According to rigid-ion Morse (force field), SnSiGe2O8 (P2) has a compression modulus of 203 GPa.
At the BLYP level, a neutral O interstitial in AgCuGa2Se4 (I-4) (32-atom cell, from the pure elements) (remark: doubtful: it includes the strain energy of another functional's geometry) shows an energy of formation of 0.40 eV.
According to DFT (PBEsol), the (110) facet of tetragonal TiTaRu2 (P4/mmm) (slab thickness = 8.8 Å) has an electronic density of states near the Fermi level (within about 0.2 eV) of 0.731 states/eV per atom.
According to DFT (PBEsol), orthorhombic HfZrTi2O8 (Imm2) has an electron effective mass of 1.17 m₀.
At the DFT (r2SCAN) level, the (100) surface of In2NAs (Pmn21) (3.9 Å film) shows a mean nearest-neighbour (NN) spacing of 2.185 angstrom, a distance between the top and bottom atomic planes of the slab of 3.185 angstrom and a minimum interatomic distance of 2.052 angstrom.
At the DFT (r2SCAN) level, the (11-20) facet of CuPt-ordered Ga2PAs (R3m) (slab thickness = 11.8 Å) shows a CBM depth below vacuum of 4.06 eV.
According to DFT (PBEsol), rhombohedral NaSn2As2 (R-3m) (remark: doubtful: it includes the strain energy of another functional's geometry) has a formation energy of -0.25 eV/atom.
According to DFT (r2SCAN), a neutral Li-on-Na antisite in NaLiTa2O6 (R3) (40-atom cell, from the pure elements) (remark: doubtful: it includes the strain energy of another functional's geometry) has an energy of formation of -0.05 eV.
According to DFT (r2SCAN), In4Ga3AlN8 (P3m1) has an a-axis length of 3.353 angstrom and a length of lattice vector c of 21.96 angstrom.
At the DFT (PBEsol) level, the (11-20) facet of rhombohedral CSi3 (R3m) (slab thickness = 5.0 Å) shows a surface energy σ of 1.18 J m⁻².
At the rSCAN level, a Sb-on-Bi substitution (Sb_Bi) (next to 2 La, 7 Li and 1 Y) in monoclinic Li6LaYBi4 (P2/m) (1 out of 8) shows a computed E_gap (HOMO-LUMO) of 0.105 eV.
At the DFT (PBE) level, the (100) surface of SrCaGe (Pnma) (8.2 Å film) shows a mean nearest-neighbour (NN) spacing of 3.137 angstrom, a distance between the top and bottom atomic planes of the slab of 7.216 angstrom and a minimum interatomic distance of 2.965 angstrom.
According to GFN1-xTB (tight binding), monoclinic InAl3AsP3 (Cm) has a mean atomic volume of 22.5 Å3/atom.
At the HSE06@PBE level, an Al-on-In substitution (Al_In) in rhombohedral InGaZnO4 (R3m) (1 out of 4) shows a computed largest energy gap near the Fermi level of 3.221 eV and a computed E_gap (HOMO-LUMO) of 3.221 eV. Experimentally, undoped InGaZnO4 (R-3m) has a band gap of 3.5 eV (single crystal).
According to DFT (PBEsol), orthorhombic Ca3GeO (Imma) has a shear modulus (VRH average) of 36.88 GPa, a Young's modulus E in the Hill approximation of 92.46 GPa, a Poisson's ratio (Voigt–Reuss–Hill average) of 0.253, a longitudinal wave velocity of the polycrystalline aggregate of 5.730 km/s, a transverse sound velocity v_t of the polycrystalline aggregate of 3.294 km/s and an elastic-constant Debye temperature T_D of 398.6 K.
At the DFT (PBE) level, the (001) facet of monoclinic PtPdSe2S2 (P21/c) (slab thickness = 11.3 Å) shows a valence band maximum below the vacuum level of 4.59 eV.
At the WC level, a neutral Ge vacancy (site 1 of 3) in Ge5Si9 (C2) (28-atom cell) shows a computed E_gap (HOMO-LUMO) of 0.000 eV.
According to DFT (r2SCAN), a substitutional Sn atom (Sn_P) in a sheet of P (1 out of 32) has an a-axis length of 3.281 angstrom, a thickness excluding van der Waals radii of 1.867 angstrom, an average bond length at the dopant site (3 nearest neighbors) of 2.695 angstrom and a relative change in area per atom of 0.800 %.
At the DFT (PBEsol) level, Al3GaSbAs3 (R3m) shows a hole conductivity effective mass (directional harmonic mean) of 0.158 m₀, a shear modulus (VRH average) of 36.78 GPa, a Young's modulus E in the Hill approximation of 93.05 GPa, a max. Γ phonon freq. (computed cell) of 368.2 cm^-1, a mixing energy relative to Al4SbAs3 and Ga4SbAs3 in the P-43m structure of 2.932 meV per atom and a Poisson's ratio (Voigt–Reuss–Hill average) of 0.265.
At the DFT-LDA level, cubic In3GaSb4 (P-43m) shows a mean atomic volume of 32.2 Å3/atom.
At the DFT (PBEsol) level, orthorhombic HfSi3O8 (Immm) shows a formation energy of -2.76 eV/atom.
At the MACE-MPA-0 (machine-learned potential) level, Y2ScAlO6 (R3) shows a formation energy of -3.52 eV/atom.
According to MACE-MPA-0 (machine-learned potential), rock salt ScS (Fm-3m) has a formation energy of -1.88 eV/atom. Experiment gives it a formation enthalpy of -413 kJ/mol (powder, 298 K, mass-loss Knudsen effusion).
At the DFT (r2SCAN) level, monoclinic In2Ga3AlSb5As (Cm) shows a computed bandgap energy of 0.00 eV.
At the DFT (PBE) level, a neutral Sb-on-Bi antisite defect (Sb_Bi) (site 3 of 3) in a sheet of Bi3SbTe6 (supercell of 20 atoms) shows a valence band maximum below the vacuum level of 5.25 eV.
According to DFT (PBEsol), the (11-20) facet of hexagonal ScAuGe (P63mc) (slab thickness = 6.5 Å) has an electronic density of states near the Fermi level (within about 0.2 eV) of 0.527 states/eV per atom.
According to DFT (r2SCAN), the (0001) facet of trigonal Te (P3121) (slab thickness = 4.0 Å) has a work function of 4.26 eV. Experiment gives Te (P3121) a work function of 4.7 eV (contact potential).
At the MACE-MPA-0 (machine-learned potential) level, monoclinic AlNi (C2/m) shows a mean atomic volume of 12.2 Å3/atom. When AlNi (Pm-3m) is measured, the volume is 11.96 Å³/atom (diffraction).
According to DFT (PBEsol), the (100) surface of TaAs2 (C2/m) (4.1 Å film) has a mean nearest-neighbour (NN) spacing of 2.590 angstrom, a distance between the top and bottom atomic planes of the slab of 3.323 angstrom and a minimum interatomic distance of 2.540 angstrom.
At the DFT (PBEsol) level, a neutral Fe vacancy (site 1 of 3) in Fe7Co (I4/mmm) (under -2.4% of biaxial strain in the (001) plane, 32-atom cell) (remark: doubtful) shows an electronic density of states near the Fermi level (within about 0.4 eV) of 0.856 states/eV per atom.
According to DFT (PBEsol), the (010) facet of monoclinic GeSiN2O (Cc) (slab thickness = 5.6 Å) has a CBM depth below vacuum of 4.33 eV.
At the DFT (PBE) level, the (100) surface of K2NiAs2 (Cmcm) (12.8 Å film) shows a work function of 1.92 eV.